First-principles data

[PBEsol] Ca2NCl (P-3m1): formation energy = -1.61 eV/atom
[PBE] orthorhombic Al4P2AsSb (Pmm2), -1.5% [001] uniaxial strain: energy relative to the unstrained cell = 1.213 meV/atom, uniaxial stress, positive in tension = -1.076 GPa
[LAK] trigonal CaH12O6I2 (P321), using the CaH12O6Br2 cell parameters (remark: doubtful): hole mass (harmonic mean over directions) = 0.805 m_e
[PBE] monoclinic Au-In-Bi compound Au10InBi (C2), ε_biax = -1% in the (100) plane: volume = 19.4 Å³/atom
[PBEsol] monoclinic SnGe2SiO8 (Pm), -3% [010] uniaxial strain: electron effective mass = 0.28 m_e
[PET-OMat-S (machine-learned potential)] rhombohedral AgCrS2 (silver chromium sulfide) (R3m), -1% [0001] uniaxial strain: energy relative to the unstrained cell = 0.679 meV/atom, uniaxial stress, positive in tension = -1.158 GPa
[GFN1-xTB (tight binding)] hexagonal Ge3C (P6_3mc): lowest optical phonon at the zone centre (negative if imaginary) = 44.83 cm⁻¹
[rigid-ion Morse (force field)] orthorhombic BaSrZr2O6 (barium strontium zirconium oxide) (Imm2), +2.4% [001] uniaxial strain, lateral dimensions fixed: energy relative to the unstrained cell = 7.441 meV/atom, uniaxial stress, positive in tension = 6.672 GPa
[HSE06@PBE] orthorhombic BaMgHfZrO6 (Pmmm): calculated band gap = 3.52 eV
[PBE] HfSSe, 2D sheet: ionization potential = 5.78 eV
[PBE] hexagonal Ti4AlN3 (titanium aluminum nitride) (P6_3/mmc), +1.2% [11-20] uniaxial strain: energy relative to the unstrained cell = 1.618 meV/atom, uniaxial stress, positive in tension = 4.056 GPa
[MACE-MPA-0 (machine-learned potential)] cubic Pd-Au-Ag-In compound PdAuAgIn (F-43m), ε_biax = -1.5% in the (111) plane: energy relative to the unstrained cell = 4.697 meV/atom, mean in-plane stress, positive in tension = -2.806 GPa
[PET-MAD-S 1.6 (machine-learned potential)] Li2HfWO6 (P4/m): elastic constant C44 = 55.55 GPa
[PBE] cubic perovskite LaFeO3: density = 6.880 g/cm³, mean distance to the nearest neighbour = 2.103 Å, lattice constant a = 3.884 Å, mean distance from the Fe site to its 6 nearest neighbours = 1.942 Å [measured: LaFeO3 (orthorhombic, Pnma): density = 6.63 g/cm³]
[SevenNet-0 (machine-learned potential)] KLaHf2O6 (Pmm2): bulk modulus = 144 GPa
[r2SCAN] rock-salt ScS (Fm-3m), +1% biaxial strain in the (001) plane (remark: without LO-TO splitting): highest zone-center phonon = 323 cm-1
[PBEsol] orthorhombic Sc3In2N5 (scandium indium nitride) (Immm): hole mass (harmonic mean over directions) = 0.451 m_e, shear modulus (Hill average) = 122.2 GPa, Young's modulus (Hill average) = 304.4 GPa
[HSE06] InS (indium sulfide), 2D sheet: ionization potential = 6.20 eV
[r2SCAN] orthorhombic Fe-Co-Ni compound Fe2Co3Ni3 (Pmmm) (remark: doubtful: it includes the strain energy of another functional's geometry): formation energy = -0.08 eV/atom
[SevenNet-0 (machine-learned potential)] tetragonal Y2S2Te (I4/mmm), under 2 GPa pressure: volume = 26.7 Å³/atom
[PET-OMat-S (machine-learned potential)] K2Mn2O3 (P21/c), -0.75% biaxial strain in the (100) plane: energy relative to the unstrained cell = 0.539 meV/atom, mean in-plane stress, positive in tension = -0.698 GPa
[r2SCAN] trigonal GeSiO4 (P321), under 9 GPa pressure: lattice constant a = 4.758 Å, lattice constant c = 8.793 Å, density = 3.174 g/cm³, mean distance to the nearest neighbour = 1.640 Å, shortest distance from Ge to its first shell of neighbours = 1.689 Å, longest distance from Ge to its first shell of neighbours = 1.724 Å
[PBEsol] Ti6InAlC2 (P4/mmm): lowest optical phonon at the zone centre (negative if imaginary) = 135.8 cm⁻¹
[PBEsol] tetragonal PbCaTi2O6 (lead calcium titanium oxide) (P4/mmm): volume = 11.7 Å³/atom
[r2SCAN] orthorhombic Au12Sn3Sb (gold tin antimonide) (Pmm2): volume = 19.4 Å³/atom
[PET-OMAD-S+D3(BJ) (machine-learned potential)] tetragonal Cu2CaSnSe4 (copper calcium tin selenide) (I-42m) (remark: doubtful: it relaxed to a cell whose proportions differ from the given one's by over 8%; without LO-TO splitting): highest zone-center phonon = 246 cm-1
[r2SCAN] cubic Ba2YNbO6 (barium yttrium niobium oxide) (Fm-3m): formation energy = -3.40 eV/atom
[PBEsol] rhombohedral VMoN2 (vanadium molybdenum nitride) (R-3m): volume = 9.2 Å³/atom
[SevenNet-l3i5 (machine-learned potential)] Sb (P4/mmm): volume = 30.0 Å³/atom [measured: Sb (R-3m): volume = 29.99 Å³/atom (78 K, diffraction)]
[LDA] monoclinic LaTaO4 (P21/c), +1% uniaxial strain along [010] (remark: doubtful): electron effective mass = 0.93 m_e
[PBE] GaAlPBi (Pm): energy relative to the Pmm2 order = 16.47 meV/atom
[PBEsol] Ge3Si3N8 (Pm), +1.5% shear strain between [100] and [010]: calculated band gap = 3.25 eV